Simulation summary

BEEF-vdW run on Rb2Ag2TiSe4 (C222) finished: hole effective mass (harmonic mean over directions) = 0.787 m_e, VRH shear modulus G = 10.09 GPa, VRH-averaged elastic modulus E = 25.93 GPa, ν_H = 0.285, longitudinal wave speed c_L in a polycrystal = 2.740 km/s, transverse wave speed c_T in a polycrystalline solid = 1.502 km/s
r²SCAN run on Br6CsIn2Y (#146) finished: formation energy from the elements = -1.68 eV atom⁻¹
PBEsol+DMFT run on AlMnPdRu (#216) (remark: not the ground state) finished: max. long-lived d moment (PM state) = 3.680 μB, instantaneous d-shell moment (maximum over sites) = 3.825 μB
optPBE-vdW run on Na2In2SeTe3 (C2) finished: transverse wave speed c_T in a polycrystalline solid = 1.187 km/s, Θ_D (elastic) = 119.3 K
r²SCAN run on Mg2PtSi (#194), constrained to the Mg2PtAl lattice finished: average nearest-neighbour interatomic distance = 2.675 Å, average Si-site bond length (3 nearest neighbors) = 2.513 Å
r2SCAN+SOC run on BaCu3B2 (P6/mmm) finished: formation energy from the elements = 0.34 eV atom⁻¹
MACE-MPA-0 (machine-learned potential) run on ordered Ga0.5Al0.5P0.75Sb0.25 (#160), strained +4.5% in shear between [0001] and [1-100] finished: softest optical mode frequency at q = 0 (negative if unstable) = 49.36 1/cm
r²SCAN run on BiI6InRb2 (#146) (remark: without LO-TO splitting) finished: ω_max(Γ) = 108 1/cm
LDA run on C2MnN2SSe (#8) (remark: not the ground state) finished: net magnetization = 0.71 Bohr magnetons per atom
SCAN run on PbSi4C (Imm2) finished: DOS within ~0.2 eV of E_F = 0.244 states/eV per atom
r2SCAN+D3(BJ) run on Ba2CaCl6 (#189) finished: volume = 26.3 Å3/atom
PBEsol run on CsPSSe2 (#71), uniaxial strain ∥ [100]: -1.6% (remark: without LO-TO splitting) finished: ω_max(Γ) = 509 1/cm
HSEsol run on Pd4ZnCuAl2 (Cmmm) finished: computed E_gap = 0.00 eV
r²SCAN run on CaGeO3 perovskite (Pnma) finished: softest optical mode frequency at q = 0 (negative if unstable) = 149.8 1/cm, one-third of the trace of the high-frequency dielectric tensor = 4.076, long-wavelength refractive index n_∞ averaged over polarisation directions = 2.019
r²SCAN run on SnGe5 (P3m1), at 3 GPa finished: computed E_gap = 0.00 eV
r2SCAN+SOC run on ordered La2GaSi1.5Ge1.5 (#5) finished: DOS within ~0.4 eV of E_F = 0.389 states/eV per atom
PBEsol run on ordered Cd0.8Zn0.2Se0.2Te0.8 (#119) finished: bulk modulus B = 45 GPa
r²SCAN run on Al3As2In4Sb5 (#160), uniaxial strain ∥ [0001]: +1% finished: mean transverse strain ε_trans = -0.221 %
LDA run on infinite-layer CaCuO2, uniaxial strain ∥ [110]: -1.5% finished: softest optical mode frequency at q = 0 (negative if unstable) = 147.7 1/cm
rVV10 run on S4Se2TiV2 (#164) finished: volume = 19.5 Å3/atom
optPBE-vdW run on H4KNS4W (#82) finished: VRH shear modulus G = 3.44 GPa, VRH-averaged elastic modulus E = 9.49 GPa, C11 = 16.30 GPa, C12 = 10.65 GPa, C13 = 9.44 GPa
PET-MAD-S 1.6 (machine-learned potential) run on ordered Zn0.4Cd0.6S0.2Se0.8 (#44) finished: volume = 25.6 Å3/atom
DD-RSH-CAM run on LiAgGa2Se4 (I-4) finished: computed E_gap = 2.78 eV; vs experiment: Li0.5Ag0.5GaSe2 (alloy, I-42d): band gap = 2.2 eV
PBEsol run on MnNb4 (#87), under biaxial strain of +2% in the (001) plane finished: computed E_gap = 0.00 eV
HSE06 run on Cu6Se8TaV (#115) finished: formation energy from the elements = -0.64 eV atom⁻¹
PET-OMAD-S (machine-learned potential) run on Nb10PbSn (#12), uniaxial ε_[100] = -2.25%, ε_⊥ = 0 (remark: without LO-TO splitting) finished: ω_max(Γ) = 248 1/cm
r2SCAN+rVV10 run on RuTiV2 (#71) finished: volume = 13.8 Å3/atom
SCAN run on CdLa3O (#221) (remark: doubtful) finished: DOS within ~0.2 eV of E_F = 0.592 states/eV per atom
PET-OMAD-S (machine-learned potential) run on ordered CdS0.75Te0.25 (#8), uniaxial ε_[100] = -1.5%, ε_⊥ = 0 finished: softest optical mode frequency at q = 0 (negative if unstable) = 25.18 1/cm
HSE06 run on Br4Li2Mg (#65), strained +1.5% in shear between [100] and [001] (remark: without LO-TO splitting) finished: ω_max(Γ) = 335 1/cm
evGW@r2SCAN run on S3Se3Sn2Ti (#156) finished: computed E_gap = 1.30 eV
PET-OMAD-S+D3(BJ) (machine-learned potential) run on H2Mg2O3 (#164), uniaxial strain ∥ [11-20]: -1% (remark: without LO-TO splitting) finished: ω_max(Γ) = 3742 1/cm